When AgCuSc2Sn2 [P-4m2, no. 115] is calculated with DFT-r2SCAN, the theoretical bandgap energy is 0.00 eV.

We ran DFT-r2SCAN on Cu3GaAl8O15 [Cm] and found that its total magnetic moment per atom is 0.00 μB per atom.

When a (10-10)-oriented surface of strontium oxide (SrO) [P63/mmc, no. 194] is calculated with DFT-r2SCAN, the r2SCAN E_ads(CH4, molecular) is -0.19 eV.

When monoclinic lithium zirconate (start: r²SCAN) is calculated with G0W0 from r2SCAN, the minimum direct G0W0 band gap (r2SCAN starting point) is 6.33 eV and the difference between the direct and fundamental band gaps (G0W0 from r2SCAN) is 0.02 eV. In the lab, it shows a smallest direct gap of 5.5 eV (powder, UV-vis diffuse reflectance).

When Nb2Be17 [C2/m] is calculated with DFT-r2SCAN, the crystallographic density D_x is 3.31 g/cm3, the decomposition energy (negative if stable) is 37 meV atom⁻¹, the E_coh is 4.25 eV/atom and the density of states at the Fermi level is 0.19 per eV per atom. In experiments on Nb2Be17 (hexagonal, R-3m), the density is 3.28 g/cm³ (theoretical density).

We ran r2SCANh on O47Sb16SeW8 [P1, no. 1] and found that its volume is 14.6 Å3/atom.

When AlCo2Ho2 (001) [Immm, no. 71] is calculated with RPBE, the N adsorption energy (RPBE) is -1.47 eV.

When a Sn dopant on an In site in In4N9P3 [P21, no. 4] is calculated with the study of a defect in HSE06 (with r2SCAN's lattice and size correction), the ionisation energy of the Sn donor (E_CBM − E_D) from HSE06 is 0.93 eV, the E_A − E_VBM of the defect (HSE06) is 1.64 eV and the deepest defect level from the nearest band edge (HSE06) is 0.93 eV.

When the (114) surface of TiPd4Zn3 [I4/mmm] is calculated with DFT-r2SCAN, the work function is 4.61 eV.

When Ge4Ra3Se [I4/mcm, no. 140] is calculated with DFT-r2SCAN, the formation energy from the elements is -0.99 eV/atom.

When Ag2CdS4Si [I-4, no. 82] is calculated with DFT-HSE06, the theoretical bandgap energy is 2.43 eV. In the lab, Ag2CdS4Si (Pmn21) shows a band gap of 2.56 eV (powder, diffuse reflectance).

When ClH2Sc [P-3m1, no. 164] is calculated with DFT-r2SCAN, the formation energy from the elements is -1.24 eV/atom.

We ran derived from HSE06, and from the study of doping limits (r2SCAN+rVV10, against HSE06's band edges) on CuMg2AlTe4 [I-4] and found that its width of the Fermi-level window between the doping limits is 0.81 eV.

When Ag5CuIn2 (113) [P4/mmm, no. 123] is calculated with DFT-r2SCAN, the work function is 4.37 eV.

We ran r2SCAN+rVV10 on PdAlGe2Ir2Te3 [P21/c] and found that its theoretical bandgap energy is 0.59 eV.

When Al2CdS3Se [Pnma, no. 62] is calculated with r2SCAN+D3, the ε_∞ (polaron model input) is 4.82, the ε_static (polaron model input) is 7.8 and the mean longitudinal optical phonon energy ħω_LO is 31 meV.

When LaPd6S8Th [Pm-3, no. 200] is calculated with DFT-PBEsol, the G is 35 GPa and the modulus of elasticity is 95 GPa.

We ran DFT-r2SCAN on CsSc2Te2Zr [P4/mmm, no. 123] and found that its crystallographic density D_x is 5.36 g/cm3, its decomposition energy (negative if stable) is 25 meV atom⁻¹ and its E_coh is 4.14 eV/atom.

We ran DFT-r2SCAN on GaSiTa (113) [Fdd2, no. 43] and found that its E_surf is 2.03 J m⁻².

We ran r2SCAN+rVV10 on Cs4I13OsPr6 [C2/m, no. 12] (remark: 4f levels left out) and found that its theoretical bandgap energy is 0.13 eV.

When the (110) surface of Hf2ReRh [Fm-3m] is calculated with DFT-r2SCAN, the E_surf is 2.57 J m⁻².

When Ba3W2O9 [R-3c] (ion: Cu, by: interstitial, directions: 1) is calculated with r2SCAN (on a learned potential's structures, which DFT didn't relax again where its forces were small, with any size correction from that potential's own relaxations), the diffusion barrier of interstitial copper along the most favourable path is 0.74 eV.

When NaSr4SiS4 [I-4] is calculated with DFT-r2SCAN, the bulk modulus B is 43 GPa.

We ran DFT-PBEsol on As8FeNi7VZr7 [Pm, no. 6] and found that its bulk modulus B is 177 GPa.

When cubic zirconium tungstate [P213, no. 198] is calculated with G0W0 from r2SCAN, the theoretical E_g (G0W0) is 6.01 eV. Measurements on it find a band gap of 4.0 eV (powder).

When Dy4Mg7Ge6 [C2/m] is calculated with DFT-r2SCAN, the G is 47 GPa and the modulus of elasticity is 115 GPa.

We ran r2SCAN+rVV10 on GeMnO4 [Pbcn, no. 60] and found that its formation energy from the elements is -1.93 eV/atom.

When CaHf3N4 [Pm-3m, no. 221] is calculated with r2SCAN+rVV10, the crystallographic density D_x is 11.02 g/cm3, the decomposition energy (negative if stable) is 90 meV atom⁻¹, the E_coh is 7.09 eV/atom and the density of states at the Fermi level is 0.18 per eV per atom.

When YScCu5Be2Al3 [C2] is calculated with DFT-r2SCAN, the G is 74 GPa and the modulus of elasticity is 183 GPa.

We ran r2SCAN+U on CsRb3V4F12 [P63/mmc] and found that its bulk modulus B is 37 GPa.

When dititanium oxide (Ti2O) [Cmcm, no. 63] is calculated with DFT-r2SCAN, the total magnetic moment per atom is 0.00 μB per atom.

When Br3LiPb3Se4Si (11-20) [P63, no. 173] is calculated with DFT-r2SCAN, the E_surf is 0.21 J m⁻².